Simulation summary

Formula; Symmetry; experiment; Functional; Result
CdCl8Cs3Tl3; R-3m; -; r2SCAN+rVV10; "electron effective mass in the ab plane 0.67 m₀; me* along c 1.0 m₀"
F5Rb2Ti; Immm; -; r2SCAN+U shifted to the HSE06 gap; "real part of the refractive index for E ∥ a at 589 nm 1.44; n (E ∥ b, λ = 589 nm) 1.46; refractive index along the c axis at 589 nm 1.46"
(NH4)2Pd(C2O4)2·2H2O; P2_1/c; -; r2SCAN+rVV10; calculated bandgap 2.75 eV
Ir3NbO12Rb2; C2; -; HSE; calculated minimum direct band gap 0.56 eV
GdPd2O4; I41/a; -; r²SCAN; "PDOS(EF) of gadolinium 5d orbitals per eV per atom of Gd 0.042; PDOS(EF) of gadolinium 4f orbitals per eV per atom of Gd 0.029; PDOS(EF) of palladium 4d orbitals per eV per atom of Pd 0.79; PDOS(EF) of oxygen 2p orbitals per eV per atom of O 0.35"
KO8V4; C2/m; -; r2SCAN+U; "Bader partial charge averaged over K sites 0.88 e; Bader partial charge averaged over V sites 2.16 e; Bader partial charge averaged over O sites -1.19 e"
IrTi; Cmcm; -; r²SCAN; minimum titanium–iridium bond distance d_min 2.63 Å
Al4Co2NiPt; R-3m; -; r²SCAN; "per-atom electron population of the occupied Al(3p) states 2.4; centre of gravity of the occupied Al 3p states with respect to the Fermi energy -4.67 eV"
H5LuOs; Cmcm; -; r²SCAN; "Bader partial charge averaged over Lu sites 1.99 e; Bader partial charge averaged over Os sites 0.12 e; Bader partial charge averaged over H sites -0.42 e"
AuBaSTe2Y; Cmcm; -; r2SCAN+rVV10 shifted to the HSE06 gap; "real part of the refractive index for E ∥ a at 589 nm 3.35; n (E ∥ b, λ = 589 nm) 3.42; refractive index along the c axis at 589 nm 3.19"
I2Se2U; P-1; -; r2SCAN+rVV10; calculated bandgap 0.90 eV
O7Te2Zn2; P1; -; r²SCAN; energy spacing of the two uppermost valence bands 0.19 eV
CaCl4Ge; C2; -; r2SCAN+rVV10; volume per atom 26.9 A^3/atom
Ga3SiSr2; Fmmm; -; r²SCAN; "shear modulus 46.6 GPa; tensile modulus 108 GPa; Poisson's ratio 0.16; mass per unit volume 4.61 g/cm3; bulk modulus of elasticity 51.6 GPa; Ranganathan–Ostoja-Starzewski anisotropy index 0.47"
AgBaGe3Sr; Fmmm; -; r²SCAN; electronic DOS at the Fermi energy 0.19 per eV per atom
B4CuLi2O10Pb2; C2/c; -; r2SCAN+U; volume per atom 12.1 A^3/atom
1T-HfS2; P-3m1; refractive index 2.49, electronic permittivity 6.2 (in the basal plane); r2SCAN+rVV10 shifted to the HSE06 gap; "long-wavelength limit of the optical refractive index n∞ 2.75; electronic contribution to the dielectric constant 7.59; refractive index at 589 nm 3.07; Δn (long-wavelength limit) 0.363; birefringence Δn at 589 nm 0.489; photon energy at which the direct absorption coefficient reaches 1 μm⁻¹ 2.78 eV"
Fe4SnTi; F-43m; -; r²SCAN; "per-atom electron population of the occupied Ti(3d) states 3.0; centre of gravity of the occupied Ti 3d states with respect to the Fermi energy -1.85 eV; per-atom electron population of the occupied Fe(3d) states 6.8; centre of gravity of the occupied Fe 3d states with respect to the Fermi energy -2.47 eV; per-atom electron population of the occupied Sn(5s) states 1.4; centre of gravity of the occupied Sn 5s states with respect to the Fermi energy -8.65 eV"
Co3Li4O7; P-1; -; r2SCAN+U; volume per atom 8.0 A^3/atom
AgPd12Sn3; P4/mmm; -; r²SCAN; "⟨V_Bader⟩(Pd) 16.1 Å3; ⟨V_Bader⟩(Ag) 15.3 Å3; ⟨V_Bader⟩(Sn) 15.4 Å3"
ordered Cd0.5Zn0.5Te0.5Se0.5; I2_12_12_1; -; GW (G₀W₀@r2SCAN); "calculated minimum direct band gap 1.86 eV; QP renormalization factor Z_VBM 0.78; quasi-particle pole strength at the conduction band bottom 0.80; calculated Eg (with SOC) 1.65 eV; calculated direct band gap with SOC 1.65 eV"
ZrRhCu2; I-4m2; -; r²SCAN; formation energy from the elements -0.38 eV atom⁻¹
Cl6InNaTl2; P2_1/c; -; r2SCAN+rVV10; "m* of holes at 2° from the normal to (001) 1.3 m₀; effective mass of holes in the b direction 1.9 m₀; effective mass of holes at 2° to the a-axis 4.6 m₀"
C14H10CoN8O2; C2/m; -; r2SCAN+rVV10; "Bader partial charge averaged over Co sites 1.47 e; Bader partial charge averaged over C sites 0.62 e; Bader partial charge averaged over O sites -0.66 e; Bader partial charge averaged over N sites -1.26 e; Bader partial charge averaged over H sites 0.13 e"
Zr3CoNiAuAl3; P-6; -; r²SCAN; "shear modulus 77.0 GPa; tensile modulus 196 GPa; Poisson's ratio 0.27; mass per unit volume 7.41 g/cm3; bulk modulus of elasticity 141 GPa; Ranganathan–Ostoja-Starzewski anisotropy index 0.64"
MnO2Se2Y2; C2/m; -; r²SCAN; "minimum manganese–oxygen bond distance d_min 2.02 Å; minimum yttrium–oxygen bond distance d_min 2.21 Å; minimum manganese–selenium bond distance d_min 2.77 Å"
Ca3Cu2Sn2P4; P-3m1; -; r2SCAN+rVV10; "R at λ = 450 nm 48 %; R at λ = 550 nm 44 %; R at λ = 633 nm 41 %; R at λ = 650 nm 40 %"
C12H8Ag2N4; C2/c; -; r2SCAN+rVV10; "electron effective mass along b 0.92 m₀; electron effective mass m* parallel to the reciprocal axis a* 8.3 m₀; me* along c 17 m₀"
LiAgPb2F6; R-3; -; r²SCAN; "calculated minimum direct band gap 3.68 eV; calculated Eg (with SOC) 3.35 eV"
AuBa6NPt2; R3; -; r²SCAN; "⟨V_Bader⟩(Ba) 35.0 Å3; ⟨V_Bader⟩(Pt) 44.6 Å3; ⟨V_Bader⟩(Au) 46.2 Å3; ⟨V_Bader⟩(N) 21.7 Å3"
BaGa2NiZn; P4/mmm; -; r²SCAN; "volume-normalized absorption cross section of a small nanosphere in water (400–700 nm) 13 μm²/μm³; volume-normalized absorption cross section of a small nanosphere in water (700–1350 nm) 4.6 μm²/μm³"
Al4Au3CuSr2; P-4m2; -; r²SCAN; density of states at the Fermi energy including spin-orbit interaction 0.47 per eV per atom